Simulation summary

Y4RuNi in I422; r²SCAN; volume per atom 24.1 Å^3/atom
monoclinic zinc molybdate; HSE; lattice parameter a 4.700 Å; lattice constant b 5.781 Å; lattice parameter c 4.854 Å; density ρ 5.674 g/cm^3; mean distance to the closest neighbouring atom 1.837 Å; conventional unit cell angle β 90.53 ° [experiment: a = 4.699, b = 5.749, c = 4.904 Å (powder X-ray diffraction, on the paper's own axes); ZnMoO4 (P-1): density = 4.34 g/cm³]
cubic zirconium(IV) nitride, (001) in-plane biaxial strain of -2%; HSE; volume per atom 10.6 Å^3/atom [experiment: unstrained Zr3N4 (I-43d): volume = 10.94 Å³/atom (diffraction)]
Sr3GeO5 in P-43m, cubic; MS1; volume per atom 16.8 Å^3/atom
Hf2PtS6 in P-3m1, trigonal; MACE-MPA-0+D3(BJ) (machine-learned potential); VRH shear modulus G 25.11 GPa; E_VRH 63.10 GPa; elastic stiffness coefficient c11 155.7 GPa; elastic stiffness coefficient c12 41.23 GPa; elastic stiffness coefficient c13 13.75 GPa; elastic stiffness coefficient c33 37.46 GPa
Ti2NiAl8 in P4/mmm, tetragonal, with the lattice vectors of Zr2NiAl8; GGA-PBEsol; 300 K lattice-scattering resistivity in the basal plane 29.54 μΩ cm; e-ph resistivity at 300 K (I ∥ c) 55.05 μΩ cm; electron-phonon coupling parameter 0.442; conduction-electron mean free path at 300 K 4.795 nm
alpha-Sn in Fd-3m; GGA-PBEsol; Tr(κL)/3 at 300 K 18.95 W/(m·K); average κL at 300 K (isotopically pure) 19.90 W/(m·K) [experiment: Sn (white, I41/amd): thermal conductivity = 65.7 W/(m K) (293 K)]
monoclinic HfO2 in P21/c, -3.6% uniaxial strain along [100], other dimensions held; HSE; calculated VBM–CBM gap 5.68 eV [experiment: unstrained HfO2 (monoclinic, P21/c): band gap = 5.8 eV]
In5GaSe3S3 in P3m1, trigonal, (0001) in-plane biaxial strain of +1.5%; rVV10; E_strain 3.043 meV/atom; half-trace of the in-plane stress tensor (compression negative) 1.130 GPa
RbCl2 in I4/mmm, tetragonal, with the lattice vectors of CsCl2; rev-vdW-DF2; calculated VBM–CBM gap 2.39 eV
CsKAuP in P21/m, monoclinic, under an applied pressure of 4 GPa; r²SCAN; lattice parameter a 6.023 Å; lattice constant b 5.975 Å; lattice parameter c 6.468 Å; density ρ 5.974 g/cm^3; mean distance to the closest neighbouring atom 2.858 Å; shortest Au–neighbor distance in the first coordination shell 2.393 Å
ZrO2 in C2/m, on the lattice of TiO2; r²SCAN; calculated min. direct gap 4.531 eV [experiment: unstrained ZrO2 (monoclinic, P21/c): smallest direct gap = 5.3 eV (electron energy loss spectroscopy)]